According to WC, WMoSi4 (Cmme) (remark: doubtful: it includes the strain energy of another functional's geometry) has a formation energy per atom of -0.5 eV atom⁻¹.

At the PBE level, PdGe (P213) shows a formation energy per atom of -0.4 eV atom⁻¹.

According to PBEsol, the (110) surface of Li2AgGe (Fm-3m) (8.7 Å film) has a mean nearest-neighbour (NN) spacing of 2.696 Å, a vertical distance between the film's topmost and bottommost nuclei of 7.724 Å and a min. internuclear distance of 2.647 Å.

At the r²SCAN+D3(BJ) level, a 2D sheet of monoclinic Ga₄TeSeS₂ (Cm) (number of layers: 2) shows a calculated energy band gap of 1.5 eV.

At the r2SCAN level, the (11-20) surface of HfZrSe4 (R-3m) (4.9 Å film) shows a mean nearest-neighbour (NN) spacing of 2.617 Å, a vertical distance between the film's topmost and bottommost nuclei of 2.955 Å and a min. internuclear distance of 2.610 Å.

When bulk ZrSe2 (C6 (CdI2 type), P-3m1) is measured, the optical gap is 1.2 eV (298 K). According to LDA, monoclinic ZrSe₂(100) (P2₁/c) (6.4 Å thin film) has a calculated energy band gap of 0.0 eV.

According to PBE, monoclinic HfZr₃NbN₅ (Cm) has a N(E) within ~0.4 eV of EF of 0.326 states/eV per atom.

As measured, Nb3Sb (Pm-3n) has a Debye temperature of 345 K (by calorimetry). At the SevenNet-0 (machine-learned potential) level, A15 Nb₃Sb shows a polycrystalline longitudinal elastic wave velocity vl of 5.607 km s⁻¹, a speed of sound (shear waves, polycrystal) of 2.831 km s⁻¹ and a θD from the mean sound velocity of 355.8 K.